First-principles data

Crystal	Space group	System	Theory	Remark	Result	measured
Cd<sub>5</sub>PbSe<sub>6</sub>	P3m1	-	GGA-PBE	-	calculated E<sub>g</sub>^dir 0.814 eV	-
CdCu<sub>2</sub>	P6<sub>3</sub>/mmc	-	GGA-PBEsol	-	electronic density of states near the Fermi level (within about 0.4 eV) 0.351 states/eV per atom	-
CGa<sub>2</sub>Mn<sub>6</sub>N	P4/mmm	-	PET-OMat-S (machine-learned potential)	-	bulk modulus B 157 GPa	-
O<sub>4</sub>Sn<sub>3</sub>Sr	Cm	-	MACE-MPA-0 (machine-learned potential)	doubtful: it includes the strain energy of another functional's geometry	formation energy per atom -1.64 eV per atom	-
LaCuOS	P4/nmm	+1% biaxial strain in the (110) plane	PW91	-	m<sub>e</sub>* 0.60 mₑ	-
o-HfO<sub>2</sub>	Pca2<sub>1</sub>	uniaxial strain ε = +1.6% along [010]	GGA-PBEsol	-	hole effective mass m<sub>h</sub>* harmonically averaged over directions 1.802 mₑ; energy relative to the unstrained structure 2.772 meV per atom; uniaxial stress σ (positive in tension) 5.364 GPa	-
Ge<sub>2</sub>N<sub>2</sub>O	Cmc2<sub>1</sub>	+2.4% [001] uniaxial strain, lateral dimensions fixed	GGA-PBE	-	uniaxial stress σ (positive in tension) 5.528 GPa	-
K2WO4	C2/m	at 6 GPa	r²SCANh	-	calculated E<sub>g</sub>^dir 6.494 eV	-
Cd<sub>3</sub>Sb<sub>4</sub>Sc<sub>2</sub>	P-43m	at 1 GPa	GGA-PBEsol	-	a-axis lattice constant 6.500 angstrom; theoretical density 5.528 g/cm3; mean nearest-neighbour (NN) spacing 2.811 angstrom; average Cd-site bond length (4 nearest neighbors) 2.818 angstrom	-
Tl2Y2S3O	Pm	on the lattice of K2Y2S3O	PBE0@PBE	-	calculated band gap E<sub>g</sub> 2.65 eV	-
As<sub>2</sub>In<sub>3</sub>P	I-4m2	-	r²SCAN	-	calculated E<sub>g</sub>^dir 0.375 eV	As2In3P (alloy, F-43m): band gap = 0.7 eV (0 K, transmission edge and photoluminescence)
HfSe<sub>4</sub>Zr	I-4m2	uniaxial strain ε = +1.5% along [001]	GGA-PBE	-	atomic volume 27.4 A^3/atom	-
AlF<sub>6</sub>K<sub>2</sub>Na	Fm-3m	under biaxial strain of -0.75% in the (111) plane	PBE+D3	-	atomic volume 13.9 A^3/atom	unstrained AlF6K2Na (Fm-3m): volume = 13.36 Å³/atom (diffraction)
Bi<sub>2</sub>HfMg	R-3m	-	PET-OMAD-S (machine-learned potential)	without LO-TO splitting	top zone-centre optical mode 175 cm-1	-
CoPtAl2	P4/mmm	-	GGA-PBE	-	atomic volume 13.2 A^3/atom	-
MoN<sub>2</sub>W	P-3m1	sheared by +1.5% between the [1-100] and [0001] axes	PET-OMat-S (machine-learned potential)	-	energy relative to the unstrained structure 2.164 meV per atom; shearing stress 4.337 GPa	-
AlN<sub>2</sub>Sc	R-3m	uniaxial strain ε = +3% along [11-20]	GGA-PBEsol	-	calculated E<sub>g</sub>^dir 2.476 eV	-
Al<sub>3</sub>GaN<sub>6</sub>Y<sub>2</sub>	Cm	-	MACE-MPA-0+D3(BJ) (machine-learned potential)	-	lowest zone-centre optic mode frequency (negative when imaginary) 86.20 cm-1	-
MgCdHgSe3	P3m1	+0.8% biaxial strain in the (11-20) plane	r²SCAN	-	hole effective mass m<sub>h</sub>* harmonically averaged over directions 0.201 mₑ; energy relative to the unstrained structure 0.802 meV per atom; mean in-plane normal stress in the tension-positive convention 0.615 GPa	-
C<sub>2</sub>HfSi	P3m1	uniaxial strain ε = +1% along [0001]	MACE-MPA-0 (machine-learned potential)	doubtful: it relaxed to a cell whose proportions differ from the given one's by over 8%	atomic volume 13.1 A^3/atom	-
Al<sub>2</sub>O<sub>4</sub>Zn spinel	Fd-3m	uniaxial strain ε = +2.25% along [111]	SevenNet-l3i5 (machine-learned potential)	-	atomic volume 9.9 A^3/atom	unstrained Al2O4Zn (Fd-3m): volume = 9.46 Å³/atom (diffraction)
Al<sub>3</sub>AsSb<sub>2</sub>	P3m1	sheared by +4.5% between the [0001] and [1-100] axes	r²SCAN+rVV10	-	energy relative to the unstrained structure 5.458 meV per atom; shearing stress 1.452 GPa	-
Au<sub>6</sub>BSi<sub>2</sub>	P-62m	-	SevenNet-0 (machine-learned potential)	without LO-TO splitting	top zone-centre optical mode 425 cm-1	-
Al<sub>2</sub>O<sub>6</sub>PbZr	P4/mmm	-	SevenNet-0+D3(BJ) (machine-learned potential)	without LO-TO splitting	top zone-centre optical mode 871 cm-1	-
C<sub>2</sub>Co<sub>4</sub>MnP	I4/mcm	-	GGA-PBE	-	a-axis lattice constant 5.147 angstrom; cell parameter along the c axis 11.22 angstrom	-
CNNbTa	P4/mmm	under biaxial strain of -2.4% in the (100) plane	r²SCAN	-	electronic density of states near the Fermi level (within about 0.2 eV) 0.380 states/eV per atom; mean carrier speed at the Fermi energy 9.026 10⁵ m/s; energy relative to the unstrained structure 25.11 meV per atom; mean in-plane normal stress in the tension-positive convention -15.46 GPa	-
B1 SSc	-	under biaxial strain of -0.75% in the (110) plane	PET-OMAD-S (machine-learned potential)	-	energy relative to the unstrained structure 1.178 meV per atom; mean in-plane normal stress in the tension-positive convention -1.501 GPa	-
Ga5AlAs6	P3m1	-2.4% biaxial strain in the (0001) plane	GGA-PBEsol	-	atomic volume 21.9 A^3/atom	-
CoLi<sub>2</sub>Mn<sub>3</sub>O<sub>8</sub>	R3m	-	rSCAN	-	largest single-site spin moment (m<sub>max</sub>) 2.631 μB	-
Be2CrCo	Fm-3m	-	LDA	doubtful: it includes the strain energy of another functional's geometry	formation energy per atom -0.02 eV per atom	-
AlAs<sub>2</sub>B	R3m	-	HSEsol	-	calculated E<sub>g</sub>^dir 1.298 eV	-
CuPt-ordered InGaAs2	R3m	+0.8% biaxial strain in the (0001) plane	GGA-PBEsol	-	energy relative to the unstrained structure 1.168 meV per atom; mean in-plane normal stress in the tension-positive convention 1.006 GPa	-